Computed values

compound  symmetry  system  functional  remark  result  lab value
Zr6CN3  R3  neutral C-on-N antisite (site 3 of 3), 30-atom cell  r2SCAN  -  DOS near EF (about ±0.4 eV) 0.548 states/eV per atom  -
BaFe2Al9  P6/mmm  Au-for-Fe substitution, 16.7% Au-doped  r2SCAN  -  DOS near EF (about ±0.4 eV) 0.409 states/eV per atom  -
C15 NbCr2  Fd-3m  neutral Nb antisite on the Cr site, supercell of 24 atoms  PBE  -  DOS near EF (about ±0.4 eV) 0.987 states/eV per atom  -
NbS2  Cm  -  rev-vdW-DF2  doubtful  DOS near EF (about ±0.4 eV) 0.699 states/eV per atom  -
SnSi2Ge3  P3m1  neutral Li interstitial defect, supercell of 24 atoms  PBEsol  doubtful  DOS near EF (about ±0.4 eV) 0.154 states/eV per atom  -
LaBiPb2  P4/mmm  -  LDA  doubtful  DOS near EF (about ±0.4 eV) 0.647 states/eV per atom  -
Mg2AlIn  P2/m  -  rev-vdW-DF2  -  DOS near EF (about ±0.4 eV) 0.387 states/eV per atom; shear modulus (VRH average) 18.66 GPa; VRH Young's modulus 48.71 GPa; Poisson's ratio (Hill) 0.305; polycrystalline longitudinal sound velocity 4.335 km/s; speed of sound (shear waves, polycrystal) 2.297 km/s  -
InAlAsSb  R3m  neutral As vacancy, supercell of 28 atoms  r2SCAN  -  DOS near EF (about ±0.4 eV) 0.355 states/eV per atom  -
HfNb2MnP2  Pmn21  -  r2SCAN+rVV10  -  DOS near EF (about ±0.4 eV) 0.438 states/eV per atom; spin polarization near the Fermi level 5.25 %; maximum local spin moment 2.718 μB  -
orthorhombic palladium monogermanide  -  (010) surface plane, 5.3 Å thick  PBE  -  DOS near EF (about ±0.4 eV) 0.433 states/eV per atom  -
fluorite-type Al2Cu  Fm-3m  -  WC  -  DOS near EF (about ±0.4 eV) 0.283 states/eV per atom  -
TaV  Pm-3m  -  PBE  -  DOS near EF (about ±0.4 eV) 1.522 states/eV per atom  -
TaNb3C3  R3m  neutral C vacancy (site 1 of 3), +1.5% biaxial strain in the (0001) plane of the ordered structure, 28-atom supercell  r2SCAN  -  DOS near EF (about ±0.4 eV) 0.434 states/eV per atom  -
Zr4CN3  R-3m  neutral C vacancy, supercell of 32 atoms  PBE  -  DOS near EF (about ±0.4 eV) 0.310 states/eV per atom  -
AgCuAl2  R3m  Au substituting for Cu, 25% Au  PW91  -  DOS near EF (about ±0.4 eV) 0.318 states/eV per atom  -
Nb2CS2  -  two-dimensional structure  LDA  -  DOS near EF (about ±0.4 eV) 0.310 states/eV per atom  -
NbSb2 (niobium diantimonide)  C2/m  -  r2SCAN  -  DOS near EF (about ±0.4 eV) 0.214 states/eV per atom  -
ZrTiInN  P-6m2  Pb-for-In substitution (next to 6 In and 6 Ti), site fraction 1/8  r2SCAN  -  DOS near EF (about ±0.4 eV) 0.514 states/eV per atom  -
Si7C  P-43m  neutral C vacancy, supercell of 32 atoms  revTPSS  -  DOS near EF (about ±0.4 eV) 0.252 states/eV per atom  -
LiRh2As  Fm-3m  Ag substituting for Rh, 1 in 16  PBEsol  -  DOS near EF (about ±0.4 eV) 0.541 states/eV per atom  -
α-nickel(II) sulfide  -  (11-20) surface plane, 5.1 Å thick  PBEsol  -  DOS near EF (about ±0.4 eV) 0.765 states/eV per atom  -
Mg2PdAg  P4/mmm  -  r2SCAN  -  DOS near EF (about ±0.4 eV) 0.326 states/eV per atom  -
Co  Fm-3m  -  PBEsol  -  DOS near EF (about ±0.4 eV) 1.118 states/eV per atom; spin polarization near the Fermi level -62.37 %; maximum local spin moment 1.696 μB  Co (cubic close-packed (fcc), nanocrystalline, Fm-3m): ordered moment = 1.8 μB (film, 21.6 nm, for Co, 300 K, SQUID magnetometry)
NaPd3O4  Pm-3n  neutral Pd vacancy, supercell of 32 atoms  r2SCAN  doubtful  DOS near EF (about ±0.4 eV) 0.584 states/eV per atom  -
AgAl  P-6m2  Pd-for-Ag substitution, 8.33% Pd-doped  PBE  -  DOS near EF (about ±0.4 eV) 0.257 states/eV per atom  -
cubic perovskite BaMoO3  -  neutral Mo vacancy, supercell of 40 atoms  PBEsol  doubtful  DOS near EF (about ±0.4 eV) 0.347 states/eV per atom  -
Hf2TiNb3N6  P3m1  O-for-N substitution (site 3 of 6), 16.7% O-doped  PBE+SOC  -  DOS near EF (about ±0.4 eV) 0.376 states/eV per atom  -
WGeSi  I4mm  -  revTPSS  -  DOS near EF (about ±0.4 eV) 0.184 states/eV per atom  -
W2MoN3  P-6m2  at a (0001) biaxial strain of +2%  r2SCAN+SOC  -  DOS near EF (about ±0.4 eV) 0.538 states/eV per atom  -
Ti5Al2C3 MAX phase  -  In-for-Al substitution, 16.7% In-doped  r2SCAN  -  DOS near EF (about ±0.4 eV) 0.308 states/eV per atom  -
LiRhAl2  Fm-3m  Si-for-Al substitution, site fraction 1/16  r2SCAN  -  DOS near EF (about ±0.4 eV) 0.342 states/eV per atom  -
ZrTi3Si8  Amm2  As substituting for Si (next to 2 Si, 4 Ti and 2 Zr), 1 in 24  r2SCAN+SOC  -  DOS near EF (about ±0.4 eV) 0.301 states/eV per atom  -